First-principles data

Compound, Symmetry, System, Functional, Remark, Result, measured
Ga2AlP3, "Cm, no. 8", under biaxial strain of -1% in the (010) plane, PBEsol+D3(BJ), -, directionally averaged hole effective mass (harmonic mean) 0.320 m0, -
TiMnFe4, "F-43m, no. 216", -, r2SCAN, doubtful, V/N 12.9 A^3/atom, -
PbH3Cl, Cmc21, -, TASK, -, directionally averaged hole effective mass (harmonic mean) 1.863 m0, -
Ca3Zn2Ga, "P-3m1, no. 164", "+1% (10-10) biaxial strain, out-of-plane dimension fixed", WC, -, DOS within ~0.4 eV of E_F 0.572 states/eV per atom, -
Ni2W2S3Se5, P3m1, -, rev-vdW-DF2, -, formation energy per atom -0.37 eV atom⁻¹, -
BaCaAl4Se4Te4, "C222, no. 21", -, SCAN, -, formation energy per atom -1.17 eV atom⁻¹, -
Bi (bismuth), "Pnma, no. 62", at 2 GPa, PBEsol, -, lattice parameter along the a axis 6.176 Å; lattice parameter b 4.511 Å; unit-cell parameter c 4.505 Å; theoretical density 11.06 g cm⁻³; average distance from each atom to its closest neighbor 3.214 Å; smallest first-neighbour distance of bismuth 3.214 Å, "Bi (native bismuth, R-3m) at ambient pressure: density = 9.8 g/cm³"
TiAlO3, "Pnma, no. 62", under biaxial strain of +4.5% in the (001) plane, WC, -, magnetization M 0.20 μB per atom, -
WB2 (tungsten diboride), "R-3m, no. 166", -, LDA, -, V/N 9.3 A^3/atom, WB2 (P6/mmm): volume = 8.03 Å³/atom (diffraction)
ilmenite cadmium titanate, -, -, HSE06, -, calculated band gap 4.66 eV, "CdTiO3 (R-3): band gap = 4.03 eV (film, 174.85 nm, UV-Vis transmission)"
TiAuNiGa, "F-43m, no. 216", in the unit cell of TiPdNiGa, AM05, -, calculated band gap 0.00 eV, -
Hf2Ag2ZnF14, C2/m, at 2.5 GPa, r2SCAN, -, electron band mass 1.67 m0, -
NaCaLuH6, P-6, "+1.6% biaxial strain in the (11-20) plane, other dimensions held", HSE06, -, calculated E_g^dir 4.754 eV; elastic strain energy 1.956 meV per atom; average in-plane stress (tensile positive) 1.999 GPa, -
VNi2Te6, "C2/m, no. 12", at 1.5 GPa, rVV10, -, maximum first-shell bond length around tellurium 2.742 Å; volume change -3.718 %, -
Sr4As2ClBr, P1, -, MACE-MPA-0 (machine-learned potential), -, V/N 33.0 A^3/atom, -
TiAuAl, P63/mmc, +0.75% biaxial strain in the (10-10) plane, PET-OMat-S (machine-learned potential), -, elastic strain energy 1.240 meV per atom; average in-plane stress (tensile positive) 1.598 GPa, -
HfZr2Pd4As4, "Pm, no. 6", "uniaxially strained by +2.25% along [001], zero transverse strain", PBEsol, -, elastic strain energy 6.702 meV per atom; axial stress under uniaxial loading (tensile positive) 5.289 GPa, -
Pb3SnS2Se2, "Pmm2, no. 25", "uniaxially strained by +1.5% along [100], zero transverse strain", vdW-DF-C09, doubtful: the gap is so narrow that the bands may be crossed or inverted, calculated E_g^dir 0.102 eV, -
Mg2Cd3S3Se2, "Imm2, no. 44", +0.5% [001] uniaxial strain, PBEsol0, -, calculated E_g^dir 2.890 eV, -
Ti3NbRu3Co, "P4mm, no. 99", -, PBEsol, -, V/N 14.1 A^3/atom, -
HfZr3P4, P3m1, -, PET-OMat-S (machine-learned potential), without LO-TO splitting, highest-frequency Γ mode without LO–TO splitting 375 1/cm, -
BaAg2AlTe4, "I-42m, no. 121", -, HSE06, -, calculated band gap 0.00 eV, -
Cd5Zn2Se2Te5, R3m, -, r2SCAN, -, formation energy per atom -0.58 eV atom⁻¹, -
FeCoNi3, "R3m, no. 160", at 16 GPa, MEAM (force field), -, V/N 10.4 A^3/atom, -